Within PBE+D3(BJ), In5SiGa2Te2Se6 [Cm] (middle pair) (remark: doubtful: the cell, or its vacuum, may be too small for this result) is found to have an energy change ΔE on forming the pair from isolated defects of -0.143 eV. Within LAK, a (10-10)-oriented wurtzite CdSe surface (film 14.8 angstroms in thickness) is found to have an electron affinity of 4.1 eV. In experiments on CdSe (wurtzite, P63mc), the electron affinity is 4.95 eV (300 K). Within r2SCAN, a (100)-oriented MnP-type CrP surface (film 8.0 angstroms in thickness) is found to have an electronic DOS in a window of about ±0.2 eV centered on the Fermi energy of 0.625 states/eV per atom, a spin polarization near the Fermi level of -9.77 % and a largest single-site spin moment (m_max) of 2.221 μ_B. An yttrium atom occupying a zirconium lattice site (Y_Zr) in hexagonal ZrTi2 [P6/mmm, No. 191] (8.33% Y doping) was studied in PBEsol, where its unit-cell parameter a equals 4.659 Å, its lattice parameter c equals 2.990 Å, its mean distance between the dopant and its 14 nearest neighbours equals 3.103 Å and its atomic volume change ΔΩ/Ω_0 equals 0.810 %. a (001)-oriented monoclinic RuRh surface [C2/m, No. 12] (film 16.5 angstroms in thickness) was studied in rev-vdW-DF2, where its vacuum work function equals 5.3 eV. Within SevenNet-0 (machine-learned potential), a molybdenum atom occupying a niobium lattice site (Mo_Nb) in hexagonal VNbSe4 [P-6m2, No. 187] (1 of 4 replaced) (remark: doubtful: it includes the strain energy of another functional's geometry) is found to have a ΔE_sub of 0.4 eV. A sheet of MnBi2Te4 [R-3m] (2 layers) was studied in PBE+D3(BJ), where its cleaving energy equals 0.4 J/m^2. An antimony atom occupying a molybdenum lattice site (Sb_Mo) (site 1 of 3) in hexagonal Mo2SSe3 [P-6m2, No. 187] (1 of 12 replaced) was studied in PBE+rVV10L (remark: doubtful: it includes the strain energy of another functional's geometry), where its ΔE_sub equals 4.4 eV. trigonal RuIr3Ni2Si3 [P3m1, No. 156] was studied in r2SCAN, where its unit-cell parameter a equals 3.853 Å and its lattice parameter c equals 9.963 Å. a (010)-oriented orthorhombic LiCaN surface [Pnma, No. 62] (film 7.3 angstroms in thickness) was studied in HSE06@PBE, where its electron affinity equals 2.1 eV. The (010) surface of MgZn2O3 [Imm2] (4.9 Å film) was studied in HSE06@PBE, where its calculated direct gap E_g,dir equals 3.864 eV. Measurements on MgZn2O3 (alloy, P63mc) find a band gap of 3.99 eV (film, optical transmission). Within PBEsol, a fluorine atom occupying an oxygen lattice site (F_O) in tetragonal InLiO [P4/mmm, No. 123] (1 of 8 replaced) is found to have a unit-cell parameter a of 2.964 Å, a lattice parameter c of 4.560 Å, a mean distance between the dopant and its 6 nearest neighbours of 2.265 Å and an atomic volume change ΔΩ/Ω_0 of 1.345 %. a (110)-oriented rock salt InN surface [Fm-3m, No. 225] (film 21.4 angstroms in thickness) was studied in PBEsol, where its average nearest-neighbor distance equals 2.287 Å, its vertical distance between the film's topmost and bottommost nuclei equals 19.65 Å and its min. internuclear distance equals 2.193 Å. monoclinic NiCu [C2/m, No. 12] was studied in revPBE, where its electronic DOS in a window of about ±0.2 eV centered on the Fermi energy equals 1.042 states/eV per atom, its ⟨v_F⟩ equals 2.432 10⁵ m/s, its spin polarization near the Fermi level equals -43.59 % and its largest single-site spin moment (m_max) equals 0.214 μ_B. tetragonal MgCdO2 [P4/mmm, No. 123] was studied in PBE, where its average volume per atom equals 12 Å³/atom. a (11-20)-oriented trigonal SrCaCu2Sb2 surface [P-3m1, No. 164] (film 4.5 angstroms in thickness) was studied in PBE, where its average nearest-neighbor distance equals 2.689 Å, its vertical distance between the film's topmost and bottommost nuclei equals 2.558 Å and its min. internuclear distance equals 2.547 Å. Within r2SCAN, xenotime-type ScAsO4 is found to have an average volume per atom of 12 Å³/atom. Within r2SCAN, a lithium atom occupying a magnesium lattice site (Li_Mg) in a sheet of MgI2 (1 of 12 replaced) is found to have a unit-cell parameter a of 4.165 Å, a height difference Δz between the highest and lowest atoms of 3.404 Å, a mean distance between the dopant and its 6 nearest neighbours of 2.983 Å and a relative variation of the area per atom of -1.017 %. Within PBE+rVV10L, a (010) slab of scotlandite (PbSO3) (film 10.8 angstroms in thickness) is found to have an electron affinity of 3.0 eV. Within rev-vdW-DF2, an indium atom occupying a tin lattice site (In_Sn) in trigonal MoSnSi [P3_212, No. 153] (1 of 9 replaced) (remark: doubtful: it includes the strain energy of another functional's geometry) is found to have a ΔE_sub of -0.3 eV. tetragonal HfZrC2 [P4/mmm, No. 123] was studied in PET-OMat-S (machine-learned potential), where its ΔH_f equals -1.0 eV atom⁻¹. Within r2SCAN+rVV10, a (100)-oriented tetragonal YPd2Sb2 surface [P4/nmm, No. 129] (film 4.5 angstroms in thickness) is found to have a vacuum work function of 4.1 eV. monoclinic SnGe2Si3N8 [Pm, No. 6] was studied in PBE (remark: doubtful: it includes the strain energy of another functional's geometry), where its ΔH_f equals -0.4 eV atom⁻¹. Within RPBE, a (101)-oriented tetragonal RhPb2 surface [I4/mcm, No. 140] (film 6.6 angstroms in thickness) (remark: doubtful: it includes the strain energy of another functional's geometry) is found to have a surface energy per unit area of 0.4 J/m^2.